First-principles data

TiPt2Al (P4mm) | DFT-r2SCAN | elastic stiffness coefficient c13 123.4 GPa | elastic stiffness coefficient c33 307.5 GPa | elastic stiffness coefficient c44 66.69 GPa | νH 0.363
intermetallic RuIrAgCu (P3m1, no. 156) | DFT-PBEsol | elastic stiffness coefficient c13 124.1 GPa | elastic stiffness coefficient c33 333.4 GPa | elastic stiffness coefficient c44 52.31 GPa | unscreened plasma energy averaged over polarisation directions 6.186 eV | Drude plasma frequency for light polarized in the basal plane 6.707 eV | c-axis Drude plasma frequency 4.984 eV
yttrium scandium indium nitride YScIn₂N₄ (R3m, no. 160) | DFT-PBEsol | elastic stiffness coefficient c13 97.03 GPa | elastic stiffness coefficient c33 343.3 GPa | elastic stiffness coefficient c44 94.22 GPa | νH 0.254 | longitudinal wave speed cL in a polycrystal 6.891 km/s | polycrystalline shear wave velocity 3.955 km/s
rutile SnO₂ (P4₂/mnm, no. 136), at 1.5 GPa | DFT-PBEsol | elastic stiffness coefficient c13 149.5 GPa | elastic stiffness coefficient c33 411.7 GPa | elastic stiffness coefficient c44 90.02 GPa | νH 0.308 [measured: SnO2 (P42/mnm) at ambient pressure: C44 103.1 GPa (single crystal, 300 K), Poisson's ratio 0.29 (single crystal, Voigt-Reuss-Hill average of ultrasonic elastic constants); SnO2 (cassiterite (rutile structure), P42/mnm) at ambient pressure: C13 155.5 GPa (298 K), C33 449.6 GPa (298 K)]
WMoB (P3m1) | DFT-PBEsol | elastic stiffness coefficient c13 188.3 GPa | elastic stiffness coefficient c33 529.2 GPa | elastic stiffness coefficient c44 171.6 GPa | unscreened plasma energy averaged over polarisation directions 5.477 eV | Drude plasma frequency for light polarized in the basal plane 4.947 eV | c-axis Drude plasma frequency 6.407 eV
VB2 (P6/mmm), on the lattice of TaB2 | DFT-PBEsol | elastic stiffness coefficient c13 37.22 GPa | elastic stiffness coefficient c33 232.7 GPa | elastic stiffness coefficient c44 116.5 GPa | unscreened plasma energy averaged over polarisation directions 5.285 eV | Drude plasma frequency for light polarized in the basal plane 4.988 eV | c-axis Drude plasma frequency 5.834 eV
intermetallic NbCo₂Al (P4/mmm, no. 123) | DFT-PBEsol | elastic stiffness coefficient c13 158.3 GPa | elastic stiffness coefficient c33 318.1 GPa | elastic stiffness coefficient c44 125.7 GPa | unscreened plasma energy averaged over polarisation directions 5.318 eV | Drude plasma frequency for light polarized in the basal plane 5.281 eV | c-axis Drude plasma frequency 5.391 eV
TaCuNiAl (P4mm) | DFT-r2SCAN | elastic stiffness coefficient c13 151.7 GPa | elastic stiffness coefficient c33 242.7 GPa | elastic stiffness coefficient c44 127.1 GPa | νH 0.330
intermetallic Ir₂RhPt (I4/mmm, no. 139) | DFT-r2SCAN | elastic stiffness coefficient c13 242.1 GPa | elastic stiffness coefficient c33 496.7 GPa | elastic stiffness coefficient c44 206.4 GPa | unscreened plasma energy averaged over polarisation directions 8.678 eV | Drude plasma frequency for light polarized in the basal plane 8.762 eV | c-axis Drude plasma frequency 8.507 eV
titanium tantalum boride TiTaB₂ (P4/mmm, no. 123) | DFT-PBEsol | elastic stiffness coefficient c13 78.08 GPa | elastic stiffness coefficient c33 519.9 GPa | elastic stiffness coefficient c44 98.97 GPa | unscreened plasma energy averaged over polarisation directions 6.326 eV | Drude plasma frequency for light polarized in the basal plane 6.319 eV | c-axis Drude plasma frequency 6.340 eV
D022 Al₃Ti | DFT-PBEsol | elastic stiffness coefficient c13 48.67 GPa | elastic stiffness coefficient c33 226.9 GPa | elastic stiffness coefficient c44 97.96 GPa | νH 0.176 | longitudinal wave speed cL in a polycrystal 8.260 km/s | polycrystalline shear wave velocity 5.178 km/s [measured: C13 45.5 GPa (tetragonal, single crystal), C33 217.5 GPa (tetragonal, single crystal), C44 92 GPa (tetragonal, single crystal), Poisson's ratio 0.196 (ultrasonic pulse echo)]
ordered Mg₀.₅Zn₀.₅O (P4/mmm, no. 123) | DFT-PBEsol | elastic stiffness coefficient c13 121.8 GPa | elastic stiffness coefficient c33 280.2 GPa | elastic stiffness coefficient c44 111.3 GPa | νH 0.266 | longitudinal wave speed cL in a polycrystal 7.549 km/s | polycrystalline shear wave velocity 4.260 km/s